DFT results

PBEsol run on O₃OsSr in C2/m, monoclinic finished: V/N = 15.1 Å³ per atom
r2SCAN+SOC run on CdS₃Sn₂ in I4/mmm, tetragonal finished: V/N = 23.7 Å³ per atom
r2SCAN run on Co₄Cu₂NbTi₃ in Amm2, orthorhombic finished: V/N = 13.2 Å³ per atom
SevenNet-l3i5 (machine-learned potential) run on IrO₄Ru in Cmmm, orthorhombic finished: V/N = 11.0 Å³ per atom
PBEsol run on Pd₂Si in Fm-3m, cubic finished: V/N = 15.1 Å³ per atom [experimental value: Pd2Si (P-62m): volume 13.94 Å³/atom (diffraction)]
PBEsol run on CeP₂Ru₂ in I4/mmm, tetragonal finished: V/N = 15.6 Å³ per atom
HISS run on InTiZr₄ in P2/m, monoclinic finished: V/N = 22.1 Å³ per atom
PBEsol run on LaSc₂Y₂ in P4/mbm, tetragonal finished: V/N = 29.4 Å³ per atom
SevenNet-l3i5 (machine-learned potential) run on Sc6In2O in Fm-3m finished: V/N = 20.2 Å³ per atom
HSE06 run on AsPSi₂TaV in P4mm, tetragonal finished: V/N = 14.5 Å³ per atom
PBEsol run on Sc2Ag2C in R-3m finished: V/N = 16.7 Å³ per atom
PET-MAD-S 1.6 (machine-learned potential) run on BaMg3La2 in P4/mmm finished: V/N = 34.6 Å³ per atom